Within PBE+U, MgCdZn2Te4 in P3m1 (2 + 2 superlattice) is found to have a computed band gap of 1.10 eV. PdNiSe4 in P2/m was studied in PET-OMat-S (machine-learned potential), where its shear modulus (Hill average) equals 21.49 GPa, its Young's modulus (Hill average) equals 56.99 GPa and its highest zone-centre vibration of the computed cell equals 256.9 cm⁻¹. Ag2AuCu4Sn in P3m1 (superlattice, 1/1 stacking) was studied in PBE+D3(BJ)+SOC (remark: doubtful: it includes the strain energy of another functional's geometry), where its formation energy equals 0.18 eV/atom. Within SevenNet-l3i5+D3(BJ) (machine-learned potential), HfZrSn2O8 in C222 is found to have an elastic Debye temperature of 350.1 K. A 2D sheet of Sb2SeTe2 (two monolayers stacked with a 180° twist, tellurium above antimony) was studied in PBE+D3(BJ), where its lattice constant a equals 4.164 Å, its mean distance to the nearest neighbour equals 2.949 Å, its height between the outermost atoms equals 17.28 Å and its spacing of the two layers' centres equals 9.997 Å. SbAsS2I2 in P21/m (4 + 4 superlattice) was studied in r2SCAN+D3(BJ), where its formation energy equals -0.42 eV/atom. Mn6Zn2CN in P4/mmm was studied in PBE, where its formation energy equals -0.14 eV/atom. Within r2SCAN, As2OSr4 in I4/mmm is found to have a formation energy of -1.87 eV/atom. Within PBEsol, Al3AsPSb in Cm is found to have a formation energy of -0.34 eV/atom. Within PBE, H3MgTl in Pm-3m is found to have a volume of 13.2 Å³/atom. O4SnTi in P-42_1m (superlattice, 2/2 stacking) was studied in PET-OMat-S (machine-learned potential), where its volume equals 11.7 Å³/atom. AlAs3GaIn in Pm (superlattice, 1/1 stacking) was studied in PBEsol, where its volume equals 24.6 Å³/atom. AgLi in R-3m (superlattice, 1/1 stacking) was studied in LDA, where its density of states within about 0.4 eV of the Fermi level equals 0.324 states/eV per atom, its Drude plasma energy (mean over directions) equals 7.744 eV, its Drude plasma energy (in the basal plane) equals 8.278 eV, its Drude plasma energy (along c) equals 6.547 eV, its resistivity times mean free path, ρλ (mean over directions) equals 8.848 10⁻¹⁶ Ω m² and its resistivity times mean free path, ρλ (in the basal plane) equals 7.986 10⁻¹⁶ Ω m². GaAlS3 in Cc was studied in WC, where its hole mass (harmonic mean over directions) equals 1.538 m_e. Within LDA, a 2D sheet of Bi2Te3 (parallel bilayer, Te-on-Te stacking) is found to have an electron affinity of 4.58 eV. Within PBE, Mg4S2SeTe in Pm is found to have an electron effective mass of 0.22 m_e. Within PBE, ordered Rb0.5Li0.5Se in P6_3/mmc is found to have a hole mass (harmonic mean over directions) of 0.921 m_e. Within PET-OMat-S (machine-learned potential), CuPt-ordered GaAs0.5Sb0.5 in R3m is found to have a formation energy of -0.21 eV/atom. Within PBEsol, BCNi2 in Pmma (superlattice, 1/1 stacking) is found to have a density of states within about 0.4 eV of the Fermi level of 0.434 states/eV per atom. Within PBEsol, BFe in Pnma is found to have a volume of 7.7 Å³/atom. When it is measured, the volume is 8.23 Å³/atom (300 K, diffraction). Mg3P2 in Pn-3m was studied in MACE-MPA-0+D3(BJ) (machine-learned potential), where its volume equals 20.7 Å³/atom. When Mg3P2 (Pn-3m) is measured, the volume is 20.75 Å³/atom (diffraction). BaSrCl4 in P4/mmm (1 + 1 superlattice) was studied in LDA, where its bulk modulus equals 43 GPa. Within optB88-vdW, CaNSr in P2/c (superlattice, 2/2 stacking) is found to have a formation energy of -0.83 eV/atom. Within PBEsol, Bi2CuMn2Ni in P-4m2 is found to have a density of 9.619 g/cm³, a mean distance to the nearest neighbour of 2.611 Å, a lattice constant a of 4.284 Å, a lattice constant c of 6.116 Å and a mean distance from Bi to its 10 nearest neighbours of 2.876 Å. Within r2SCAN, AlSb is found to have a bulk modulus of 56 GPa. In the lab, it shows a bulk modulus of 59.2 GPa (298 K, adiabatic). Within PBE+D3(BJ), MoS2Se2W in P-6m2 (superlattice, 4/4 stacking) is found to have a formation energy of -0.80 eV/atom. SSeSr in Cmmm (superlattice, 1/1 stacking) was studied in MACE-MPA-0 (machine-learned potential), where its volume equals 29.5 Å³/atom. Within LAK, gamma AlTi (superlattice, 1/1 stacking) is found to have a resistivity times mean free path, ρλ (along c) of 10.83 10⁻¹⁶ Ω m². Within LDA, Al2GeSiY2 in Amm2 (superlattice, 1/1 stacking) is found to have a volume of 18.9 Å³/atom. Within LDA, a 2D sheet of GeSc2Se2Te2 (remark: doubtful: the gap is so narrow that the bands may be crossed or inverted) is found to have a computed smallest direct gap of 0.606 eV. Within AM05, AgCuIn2Se2S2 in C2 (1 + 1 superlattice) is found to have a volume of 24.6 Å³/atom. Mg3SSe5Zn3 in Cm (superlattice, 1/1 stacking) was studied in r2SCAN, where its density equals 4.036 g/cm³, its mean distance to the nearest neighbour equals 2.457 Å, its lattice constant a equals 21.12 Å, its lattice constant b equals 4.066 Å, its lattice constant c equals 6.670 Å and its β of the conventional cell equals 90.02 °.